LDA run on FePtNi2 [Pmmm] finished: lattice constant a = 2.582 Å, lattice constant b = 3.474 Å, lattice constant c = 5.174 Å, density = 13.18 g/cm³, mean distance to the nearest neighbour = 2.462 Å, shortest distance from Pt to its first shell of neighbours = 2.570 Å
PET-OMat-S (machine-learned potential) run on Ag2CuO2 [No. 166] finished: lowest optical phonon at the zone centre (negative if imaginary) = 50.31 cm⁻¹
HSE06@PBE run on In5GaAs2P4 [P1] finished: theoretical band gap = 1.15 eV
MACE-MPA-0 (machine-learned potential) run on TiPtSi2 [No. 123] (remark: doubtful: the cell is unstable against strain in DFT) finished: bulk modulus = 202 GPa
PBEsol run on Fe5CoTe6 [No. 164] (remark: doubtful: it includes the strain energy of another functional's geometry) finished: formation energy = 0.00 eV/atom
PBE+D3(BJ) run on AlGa2N2As [No. 119] finished: formation energy = -0.52 eV/atom
SevenNet-0 (machine-learned potential) run on Mg2Cd2Zn3O7 [No. 160], +2.4% biaxial strain in (0001), no Poisson relaxation finished: energy relative to the unstrained cell = 11.19 meV/atom, mean in-plane stress, positive in tension = 5.234 GPa
PBE run on LiCaTiH6 [No. 216], in the unit cell of LiSrTiH6 finished: magnetic moment = 0.11 μB/atom
PBEsol run on ordered Cd0.5Zn0.5Se0.5Te0.5 [No. 156], +1.6% [11-20] uniaxial strain, lateral dimensions fixed finished: mean distance to the nearest neighbour = 2.550 Å, shortest distance from Cd to its first shell of neighbours = 2.651 Å, longest distance from Cd to its first shell of neighbours = 2.817 Å
HSE06 run on ordered GeS0.25Se0.25Te0.5 [No. 6], (010) in-plane biaxial strain of -1% finished: theoretical smallest direct gap = 0.505 eV
PBE run on ordered NaCl0.75Br0.25 [No. 139] finished: elastic Debye temperature = 272.7 K
PBEsol run on Co2NiCu [I4/mmm] finished: density = 9.379 g/cm³, mean distance to the nearest neighbour = 2.426 Å, lattice constant a = 3.431 Å, lattice constant c = 7.223 Å, mean distance from the Cu site to its 12 nearest neighbours = 2.469 Å
PBE run on Al3PAsSb [No. 156] finished: volume = 24.7 Å³/atom
WC run on MnSe [I-4m2], -1.2% biaxial strain in the (110) plane finished: largest spin moment on one atom = 3.894 μB, energy relative to the unstrained cell = 0.878 meV/atom, mean in-plane stress, positive in tension = -0.411 GPa
PBE run on AuMnV2O7 [No. 5] finished: mean distance from the Mn site to its 6 nearest neighbours = 2.050 Å
PBE run on 14H-SiC, (0001) in-plane biaxial strain of +3% finished: theoretical band gap = 1.65 eV [experimental value: unstrained SiC (4H, P63mc): band gap 3.23 eV (300 K)]
PBEsol run on Ba2TiSnO6 [No. 123], (110) in-plane biaxial strain of +1.5% finished: energy relative to the unstrained cell = 5.494 meV/atom, mean in-plane stress, positive in tension = 4.492 GPa
rSCAN run on NiSnO2Cl2, nanosheet, uniaxial strain of +1.5% parallel to the shortest primitive vector finished: theoretical band gap = 0.53 eV
r2SCAN run on BaLi2 [No. 191], in the unit cell of BaAu2 finished: mean distance to the nearest neighbour = 3.030 Å, mean distance from the Li site to its 3 nearest neighbours = 2.799 Å
PET-OMat-S (machine-learned potential) run on Ag2Se [No. 139], (001) in-plane biaxial strain of +1% finished: volume = 22.4 Å³/atom [experimental value: unstrained Ag2Se (P212121): volume 19.80 Å³/atom (diffraction)]
PBE run on InAl2Sb3 [No. 156], uniaxial [1-100] strain of +0.5% finished: energy relative to the unstrained cell = 0.167 meV/atom, uniaxial stress, positive in tension = 0.335 GPa
optB88-vdW run on GeSi11 [No. 146] (remark: doubtful: it includes the strain energy of another functional's geometry) finished: formation energy = 0.03 eV/atom
PBEsol run on Pb2LaNbO6 [No. 25] finished: volume = 17.2 Å³/atom
TASK run on 10H-ZnS, (0001) in-plane biaxial strain of +0.8% finished: theoretical band gap = 3.76 eV [experimental value: unstrained ZnS (phase not stated): band gap 3.68 eV (bulk, approximate value)]
r2SCAN run on alpha-GaN, (0001) in-plane biaxial strain of -0.75% finished: volume = 11.6 Å³/atom [experimental value: unstrained GaN (P63mc): volume 11.52 Å³/atom (diffraction)]
PBE run on IrCo2 [No. 156], (0001) in-plane biaxial strain of -1% finished: strain normal to the (0001) plane = 0.600 %
PBE run on ZrTe2, sheet, +1.5% biaxial strain in its plane (remark: without LO-TO splitting) finished: highest zone-center phonon = 205 cm-1
HSE06@PBE run on ordered In0.5Al0.5P0.5Sb0.5 [No. 25], uniaxial [001] strain of +1.2% finished: theoretical smallest direct gap = 0.818 eV
LDA (VWN) run on ordered PbS0.5Se0.5, nanosheet (remark: doubtful) finished: hole mass (harmonic mean over directions) = 0.158 m_e
HSE06 run on AlGa2SbAs2 [P3m1], +1% biaxial strain in the (10-10) plane (remark: doubtful: it includes the strain energy of another functional's geometry) finished: energy relative to the unstrained cell = 3.311 meV/atom
PET-OMat-S (machine-learned potential) run on PtPdSi2 [No. 26] finished: energy relative to the P21/m order = 7.691 meV/atom
LDA run on MnPS3 [No. 12], (001) in-plane biaxial strain of -1% finished: largest spin moment on one atom = 3.828 μB, energy relative to the unstrained cell = 2.033 meV/atom, mean in-plane stress, positive in tension = -1.516 GPa [experimental value: unstrained MnPS3 (C2/m): ordered moment 4.43 μB (for Mn, by neutron diffraction)]